* indium gallium zinc oxide (space group R3m), sheared by +3% between the [0001] and [11$\bar{2}$0] axes: HSE06 computed smallest direct gap 2.943 eV [expt.: unstrained InGaZnO4 (R-3m): band gap = 3.27 eV (powder, optical gap)]
* TaTiW2 (space group Fm-3m): PET-OMAD-S (machine-learned potential) mean atomic volume 16.1 Å³ per atom
* skippenite (Bi$_{2}$Se$_{2}$Te) (space group R$\bar{3}$m), sheared by +2.4% between the [1$\bar{1}$00] and [11$\bar{2}$0] axes: HSE06+D3(BJ) (remark: without LO-TO splitting) highest optical phonon frequency at Γ 181 cm^-1 [expt.: unstrained Bi2Se2Te (rhombohedral tetradymite-type, R-3m): highest zone-centre phonon = 159 cm⁻¹ (300 K, polarised micro-Raman)]
* AuNaLi$_{2}$O (space group P4/mmm): r²SCAN E$_{f}$ -1.16 eV atom⁻¹
* Pb$_{3}$GeSe$_{4}$ (space group P4/mmm), lattice parameters set to Pb$_{3}$SnSe$_{4}$ values: HSE06 (remark: without LO-TO splitting) highest optical phonon frequency at Γ 156 cm^-1
* CaLi$_{2}$OSe (space group P4/mmm): r²SCAN E$_{f}$ -2.10 eV atom⁻¹
* cubic aluminium nitride (space group F$\bar{4}$3m), [111] axis strained uniaxially by +1.5%: PET-OMat-S (machine-learned potential) mean atomic volume 10.8 Å³ per atom [expt.: unstrained AlN (P63mc): volume = 10.43 Å³/atom (diffraction)]
* Na2LiInCl6 (space group R3): r2SCAN+D3(BJ)-ATM E$_{f}$ -1.86 eV atom⁻¹
* SnBa$_{2}$Te$_{3}$ (space group C2/m): HSE06 computed E$_{gap}$ 1.92 eV
* ScLiK$_{2}$I$_{2}$Br$_{4}$ (space group I4/m), under biaxial strain of -0.75% in the (110) plane: r²SCAN total (electronic + ionic) dielectric constant 12.0
* Ga2AlN3 (space group P3m1), at 10 GPa: GGA-PBEsol lowest optical phonon frequency at Γ (imaginary shown as negative) 117.7 cm^-1, average lattice thermal conductivity at 300 K 163.9 W m-1 K-1, in-plane (⊥ c) lattice thermal conductivity at 300 K 183.7 W m-1 K-1, κ$_{L}$ along the c axis at 300 K 124.4 W m-1 K-1, average lattice thermal conductivity of the isotopically pure crystal at 300 K 184.7 W m-1 K-1
* ZnBe$_{3}$Se$_{4}$ (space group P$\bar{4}$3m): r²SCAN total (electronic + ionic) dielectric constant 8.1
* SnSc$_{2}$N (space group Immm): PET-OMAD-S (machine-learned potential) (remark: doubtful: it relaxed to a cell whose proportions differ from the given one's by over 8%) mean atomic volume 18.7 Å³ per atom
* BaSbAs (space group Cmmm), at 4.5 GPa: MACE-MPA-0 (machine-learned potential) mean atomic volume 29.9 Å³ per atom
* Pb$_{2}$SSe (space group R$\bar{3}$m): MS0 computed smallest direct gap 0.565 eV [expt.: PbS0.5Se0.5 (alloy, Fm-3m): band gap = 0.33 eV (300 K)]
* BaLi$_{2}$S$_{2}$ (space group I4/mmm): DD-r2SCANH computed E$_{gap}$ 3.53 eV
* SrPbBr4 (space group P2/m): rVV10 max. Γ phonon freq. (computed cell) 157.4 cm^-1
* Pd$_{3}$Pt (space group P$\bar{6}$m2): PBEsol+DMFT computed E$_{gap}$ 0.00 eV
* InBa$_{2}$O$_{3}$Br (space group P4/nmm): r²SCAN lowest optical phonon frequency at Γ (imaginary shown as negative) 38.27 cm^-1, mean electronic dielectric constant ε$_{∞}$ 3.975, static refractive index n(0) averaged over directions 1.994
* In4GaAsSb4 (space group R3m), at 3 GPa: GGA-PBEsol lowest optical phonon frequency at Γ (imaginary shown as negative) 23.43 cm^-1
* PtMnSe4 (space group P2/m): HSE12s (remark: not the ground state) largest local magnetic moment (spin contribution) 4.074 μ_B
* Sn$_{2}$Mg$_{2}$SSe$_{3}$ (space group Pmm2): r²SCAN hole effective mass (harmonic mean over directions) 0.279 m_0
* Hg2Zn3CdSe6 (space group P1): HSE06 max. Γ phonon freq. (computed cell) 212.2 cm^-1, energy relative to the composition-weighted average of HgZn$_{2}$Se$_{3}$ and HgCd$_{2}$Se$_{3}$ in their Cc forms 4.901 meV per atom
* PdPtNi2GeSi (space group P4mm), -1.6% uniaxial strain along [110]: r²SCAN mean transverse strain ε$_{trans}$ 0.466 %